Within PBEsol, the (110) W surface (6.7 Å film) is found to have a density of states N(E) averaged over approximately E_F ± 0.2 eV of 0.895 states/eV per atom.

the (010) RbCuBr₃ surface (#60) (18.3 Å film) was studied in r²SCAN (remark: not the ground state), where its magnetization M equals 0.2 μB/atom.

Within r2SCAN+D3(BJ)-ATM, In4TeS3 (Pm) is found to have a calculated E_gap of 1.4 eV.

Within PW91, MnCoP (#62) is found to have a magnetization M of 0.9 μB/atom. As measured, it has a net moment of 1.01 μB/atom (from the magnetisation).

A freestanding sheet of BP was studied in PBE, where its EA equals 4.2 eV.

Within r²SCAN, IrPtGe2 (Pmn21) is found to have an E_f of -0.5 eV per atom.

Within LDA, P substituting for S in 1T-TaS2 (P-3m1) (1 in 18) (remark: doubtful: it includes the strain energy of another functional's geometry) is found to have a substitutional energy of 1.5 eV.

the (110) β-LiPb surface (#221) (9.9 Å film) was studied in r2SCAN+D3(BJ) (remark: doubtful: it includes the strain energy of another functional's geometry), where its specific surface energy equals 0.6 J m-2.

Within MACE-MPA-0 (machine-learned potential), Au substituting for Zn (site 2 of 2) in Cd4Zn2SSe5 (P3m1) (1 in 6) is found to have a substitutional energy of 1.7 eV.

Within r2SCAN+D4, the (112̄0) HgZnTe₂ surface (#160) (6.7 Å film) is found to have a calculated E_gap of 1.4 eV.

Within PBE+rVV10L, neutral hydrogen in an interstitial position in W₃MoS₈ (#187) (48-atom cell, from the pure elements) (remark: doubtful: it includes the strain energy of another functional's geometry) is found to have an E_f of 1.7 eV.

Within PBEsol, tantalum at the titanium position (8-fold site) in Ti₅Ge₃ (#193) (1 in 20) is found to have an a-axis length of 7.508 Å, a lattice constant c of 5.163 Å, a mean distance between the dopant and its 8 nearest neighbours of 2.662 Å and a change in average atomic volume of 0.532 %.